{"compound": "SnO2", "space_group": "P6222", "method": "r²SCAN", "calculated minimum direct band gap [eV]": 2.672, "measured": "SnO2 (P42/mnm): band gap 3.6 eV (n-type)"}
{"compound": "h-BN", "method": "HSE06@PBE", "calculated minimum direct band gap [eV]": 4.854, "measured": "BN (hexagonal (layered), P63/mmc): smallest direct gap 6.42 eV (film, 300 K, photocurrent excitation spectroscopy)"}
{"compound": "ordered Ge0.5Si0.5O2", "space_group": "Cmmm", "system": "+1% strain applied along the [100] axis", "method": "PBEsol", "calculated minimum direct band gap [eV]": 2.986}
{"compound": "GeSi3O8", "space_group": "Pmmm", "system": "-1% uniaxial strain along [001]", "method": "PBE0@PBE", "calculated minimum direct band gap [eV]": 6.844}